First-principles data

compound	symmetry	case	theory	result	measured
K₂MnS₂	Ibam	+1.5% [100] uniaxial strain, lateral dimensions fixed	PBEsol	hole effective mass (harmonic mean over directions) 0.938 m0; largest atomic spin magnetic moment 4.063 μB; total energy per atom referenced to zero strain 0.305 meV per atom; uniaxial stress (tension positive) 0.544 GPa	unstrained K2MnS2 (orthorhombic K2MnS2 type, Ibam): ordered moment = 2.279 μB (single crystal, for Mn, 4 K, single-crystal neutron diffraction)
Ir₅Si₃	Cmmm	-	PET-OMat-S (machine-learned potential)	bulk modulus 269 GPa	-
Al₅As₄Sb	Imm2	-	GFN1-xTB (tight binding)	atomic volume 22.3 Å^3/atom	-
LuIrAl	P6̄2m	-	r2SCAN	a-axis length 6.926 angstrom; unit-cell parameter c 3.950 angstrom; density 11.97 g/cm3; average nearest-neighbour interatomic distance 2.701 angstrom; minimum first-shell distance around Ir 2.598 angstrom; longest Ir–neighbour distance in the first coordination sphere 2.875 angstrom	-
ThSF₂	Pmmn	-	r2SCAN	a-axis length 4.117 angstrom; cell length b 5.261 angstrom; unit-cell parameter c 5.996 angstrom; density 7.724 g/cm3; average nearest-neighbour interatomic distance 2.555 angstrom	-
Cs₂CuTlF₆	Fm3̄m	-	AM05	total magnetic moment per atom 0.14 μB/atom	-
BaAl2HfO6	R32	-	B3PW91	theoretical bandgap energy 5.01 eV	-
Sr₂ScPt₄Ga₃	P4̄m2	-	PBEsol	DOS near E_F (about ±0.2 eV) 0.484 states/eV per atom	-